First-principles data

We ran optB88-vdW on hexagonal tungsten carbide (No. 187) and found that its elastic constant C33 is 933 GPa, its elastic constant C44 is 294 GPa and its elastic constant C66 is 230 GPa. Measurements on it find a C33 of 972 GPa (single crystal, ultrasonic pulse-echo) and a C44 of 328 GPa (single crystal). When cubic Heusler Ni$_2$MnGa is calculated with r2SCAN0, the volume is 12.4 Å³ per atom. We ran OFR2 on cadmium antimonide (CdSb) (No. 61) and found that its bulk modulus is 47 GPa. We ran vdW-DF2 on Bi$_2$CdS$_4$ (No. 12) and found that its energy of formation is -0.49 eV per atom. When CaNb2O6 (Pbcn) is calculated with r2SCAN+D3 (remark: of the electrons alone, at long wavelengths), the refractive index is 2.10 and the birefringence is 0.117. Measurements on CaNb2O6 (Pbcn) find a refractive index of 2.08 (fersmite, at 589 nm, middle principal value, natural mineral, about 6 wt% rare-earth oxides and 2 wt% TiO2). We ran DFT-PBEsol on NbN (Fm-3m) and found that its lattice constant a is 4.380 Å. Experiment gives it a = 4.419 Å (rock-salt). We ran BEEF-vdW on NaCl-type lithium hydride and found that its energy of formation is -0.43 eV per atom. When it is measured, the formation enthalpy is -90.64 kJ/mol (298 K, calorimetric). When CsPbI2Br (Pnma) is calculated with HSE06, corrected for spin-orbit coupling, the energy of formation is -1.18 eV per atom. We ran revPBE on europium trifluoride (EuF$_3$) (No. 62) (remark: it relaxed far from the starting structure) and found that its volume is 14.7 Å³ per atom. Experimentally, EuF3 (Pnma) has a volume of 12.74 Å³/atom (diffraction). When monoclinic ZrO2 (P21/c) is calculated with DFT-PBE, the isotropic shear modulus is 85.5 GPa, the isotropic Young's modulus is 223 GPa, the isotropic Poisson's ratio is 0.302, the elastic constant C11 is 310 GPa, the elastic constant C12 is 154 GPa and the elastic constant C13 is 99.1 GPa. In experiments on ZrO2 (P21/c), the shear modulus is 97 GPa (monoclinic, polycrystal, extrapolated to zero porosity), the Young's modulus is 244 GPa (monoclinic, polycrystal, 298 K) and the Poisson's ratio is 0.3 (monoclinic, ceramic). When CsCl-type ruthenium aluminide is calculated with r2SCAN-L, the volume is 13.4 Å³ per atom. In the lab, it shows a volume of 13.39 Å³/atom (diffraction). We ran revPBE on orthorhombic gadolinium scandate and found that its electronic permittivity is 4.95.